Calculated properties

With Boltzmann equation in r2SCAN, we obtain for YInO₃ in P6₃cm an off-diagonal share of the lattice thermal conductivity at 300 K from r2SCAN Boltzmann transport of 4.37 %, a ratio of κL in the most conductive direction to that in the least conductive at 300 K (Boltzmann transport, r²SCAN) of 1.10, a lowest directional κL at 300 K (r2SCAN, phonon BTE) of 12.12 W/(m·K), a mean fractional phonon linewidth at T = 300 K from r²SCAN Boltzmann transport calculations of 1.76 % and an avg. lattice thermal conductivity (LTC) at 300 K with the r2SCAN meta-GGA of 12.5 W/(m·K).
With Boltzmann equation in r2SCAN, we obtain for NaGdPd₂F₈ in I422 (remark: without scattering by spins) a ratio of κL in the most conductive direction to that in the least conductive at 300 K (Boltzmann transport, r²SCAN) of 1.44, a lowest directional κL at 300 K (r2SCAN, phonon BTE) of 2.84 W/(m·K) and an avg. lattice thermal conductivity (LTC) at 300 K with the r2SCAN meta-GGA of 3.3 W/(m·K).
Calculations on Dy₂Se₂S in Immm with r2SCAN+rVV10 yield a mean atomic volume of 27 Å³ per atom.
With r2SCAN+rVV10, we obtain for CsSbO₃ in R-3 a highest directional κL at 300 K (r2SCAN+vdW) of 4.8 W/(m·K).
With r2SCAN with independent particles and HSE06's gap, at long wavelengths, we obtain for TiSnO₄ in Cmmm an IPA birefringence Δn(0) in the static limit of 0.192 and an index of refraction n(λ → ∞) at the independent-particle level of 2.16.
With DFT (r2SCAN), we obtain for Ca₅CuSi₃ in P6₃/mcm a mass per unit volume of 2.57 g/cc, an energy above the convex hull of competing phases of 227 meV/atom, a cohesive energy per atom of 3.43 eV/atom and a DOS(EF) of 0.48 per eV per atom.
Calculations on LiAlTe₂ in I-42d with ensemble Monte Carlo (on r2SCAN's valleys corrected by HSE06) yield a percentage fall in electron velocity from its maximum on doubling the field of 13 %, an electron vd,max of 0.66 10⁷ cm/s, a field required for 90% of maximum electron velocity of 82 kV/cm, a longitudinal electron mobility (∥ E, Monte Carlo) of 150 cm2/V·s, a mean electron energy ⟨E⟩ (F = 100 kV/cm) of 0.109 eV and a transient electron drift velocity averaged over the initial 50 nm at 100 kV/cm of 0.64 10⁷ cm/s.
Calculations on Zr₃AlO in Cmcm with DFT (r2SCAN) yield a minimum over directions of the phonon-limited resistivity ρ at 300 K (r2SCAN, with SOC correction if any) of 19.80 μΩ-cm.
With DFT (r2SCAN), we obtain for a CaHgSi₂P₄(102) slab in I-4 a surface energy per unit area of 0.6 J m⁻².
With Boltzmann equation in r2SCAN, we obtain for Bi₂WO₆ in Aea2 (temperature: 300) an avg. lattice thermal conductivity (LTC) at 300 K with the r2SCAN meta-GGA of 1.97 W/(m·K), a lowest directional κL at 300 K (r2SCAN, phonon BTE) of 1.22 W/(m·K), a ratio of κL in the most conductive direction to that in the least conductive at 300 K (Boltzmann transport, r²SCAN) of 1.96, a mean fractional phonon linewidth at T = 300 K from r²SCAN Boltzmann transport calculations of 4.12 % and an off-diagonal share of the lattice thermal conductivity at 300 K from r2SCAN Boltzmann transport of 30.01 %.
Calculations on C14 Laves phase KAu₂ with DFT (r2SCAN) yield a mass per unit volume of 10.53 g/cc, an energy above the convex hull of competing phases of -1 meV/atom, a cohesive energy per atom of 2.90 eV/atom and a DOS(EF) of 0.22 per eV per atom.
Calculations on Sr₂Fe₃Sb(PO₄)₆ in R3 with r2SCAN+U+rVV10 yield a calculated direct band gap of 2.88 eV.
Calculations on a MgZrO₃(0001) slab in R-3 with DFT (r2SCAN) yield a surface energy per unit area of 1.1 J m⁻².
Calculations on spinel CdIn2O4 in Fd-3m with strained cells' levels (r2SCAN, without spin-orbit coupling) yield a deformation potential Ξ of the conduction band of 4.3 eV.
With DFT (r2SCAN), we obtain for La₇Ir₅ in C2/m a K0 of 68 GPa.
Calculations on BaAu3Bi3 in Pmmn with DFT-PBEsol yield a shear modulus G of 14 GPa and an elastic modulus of 40 GPa.
With DFT (r2SCAN), we obtain for CrFeP in Pnma a net magnetization of 0.0 μ_B/atom.
With hybrid DFT (HSE06), we obtain for Li₂Sn₂Se₃ in C2/m a calculated direct band gap of 0.97 eV.
With perturbation theory (r2SCAN), we obtain for GeSeS in I2₁2₁2₁ (temperature: 900, bands: hse06, carriers: holes, doping: 19) a high-frequency dielectric constant ε∞ used in the AMSET calculation of 6.2.
Calculations on LaIn₅ in P4/mmm with DFT (r2SCAN) yield a mass per unit volume of 7.34 g/cc, an energy above the convex hull of competing phases of 45 meV/atom, a cohesive energy per atom of 3.02 eV/atom and a DOS(EF) of 0.52 per eV per atom.
With DFT (r2SCAN), we obtain for Mn₆RhPt in P4/mmm a maximum local moment m_max of 3.92 μB, a magnetic polarization J of 0.73 T, a magnitude of the spin polarisation of the Fermi-level density of states of 42 % and an energy advantage of parallel spin alignment over the best alternative arrangement of -249 meV per magnetic atom. In the lab, Mn6RhPt (alloy, Pm-3m) shows an ordered moment of 3.5 μB (for Mn, 77 K, neutron powder diffraction).
Calculations on AgCrO₄ in P-1 with r2SCANh yield a calculated direct band gap of 1.49 eV, a calculated band gap with SOC of 1.48 eV, a mass per unit volume of 4.39 g/cc and an energy above the convex hull of competing phases of 88 meV/atom.
With r2SCAN, by a search for non-collinear orders, we obtain for hexagonal Mn₅Si₃ a net magnetic moment (non-collinear calculation) of 14.02 μB per formula unit.
Calculations on KSi3As3 in Pbam with DD-RSH-CAM with spin-orbit coupling yield a calculated DD-RSH-CAM Eg(min. direct) − Eg(fundamental) of 0.05 eV.
Calculations on rhombohedral NdAlO₃ with hybrid DFT (HSE06) (remark: 4f levels left out) yield a calculated direct band gap of 5.79 eV and a calculated band gap with SOC of 5.71 eV.
With AMSET without the carriers' screening of phonons (r2SCAN's bands fitted to HSE06's, with spin-orbit coupling), we obtain for Ga₂MoO₆ in P4₂/mnm a μn at 900 K from AMSET of 4 cm2/V·s, an AMSET power factor at 900 K and optimal electron doping of 2.8 μW/(cm K²), an n-type Seebeck coefficient S (10¹⁹ cm⁻³, 900 K, AMSET) of -389 μV/K, a peak n-type ZT at 900 K with an assumed lattice thermal conductivity of 0.21, an AMSET-calculated n-type mobility at 900 K along the axis with the second-highest mobility of 2 cm2/V·s and a 1/τ_POP (electrons, pure crystal, 900 K) of 545.1 per ps.
With strained cells' levels (r2SCAN, without spin-orbit coupling), we obtain for defect chalcopyrite ZnIn₂Te₄ a deformation potential Ξ of the conduction band of 3.9 eV.
With hybrid DFT (HSE06), we obtain for ZnCrF₅ in C2/c a HSE06 maximum zone-center phonon frequency without the non-analytical term correction of 656 cm⁻¹, an IR intensity of the strongest mode (HSE06) of 670 km/mol per formula unit, a volume-normalized sum of all IR mode intensities calculated with HSE06 of 25.21 km/mol per Å³, a HSE06 intensity of the strongest IR band as a share of the total IR intensity of 30 % and a ν (strongest IR line, HSE06) of 568 cm⁻¹.
With Eliashberg theory (on r2SCAN's linear response, with PBEsol's spin-orbit correction), we obtain for white tin (Sn) a clean-limit coherence length (r2SCAN, with any SOC correction) of 291 nm, a λ⟨ω²⟩ (r2SCAN, with any SOC correction) of 82 meV² and an ω_log (r2SCAN, with any SOC correction) of 8.7 meV.
Calculations on Ba₂NdAlO₅ in P2₁ with hybrid DFT (HSE06) (remark: 4f levels left out) yield a calculated direct band gap of 5.39 eV.
Calculations on Sc₂PdGe in P2₁/m with DFT (r2SCAN) yield a mean atomic volume of 19 Å³ per atom.
With G₀W₀@r2SCAN, we obtain for Ga₂SiSe in I-42d a calculated minimum direct gap minus fundamental gap from G0W0, excluding exciton binding of 0.06 eV.